DFT results

DFT-r2SCAN gives Ge1 Mg1 N2 in P3m1 (+3% uniaxial strain along [0001]) a calculated energy band gap of 0.57 eV. When Ge1 Mg1 N2 (Pna21) is measured, the band gap is 4.28 eV (film, optical transmittance). WC predicts that Au1 Bi3 in P4/mmm (at 4 GPa) has a calculated energy band gap of 0.00 eV. vdW-DF-cx predicts that Ge2 Sb1 Sc1 Te5 in P3m1 (+1.5% biaxial strain in the (0001) plane) has a calculated energy band gap of 0.36 eV. HSE06@PBE predicts that Ga1 In1 N2 in Cm has a calculated energy band gap of 1.29 eV. In experiments on In0.5Ga0.5N (alloy, wurtzite, P63mc), the band gap is 1.75 eV (film, 295 K, optical absorption).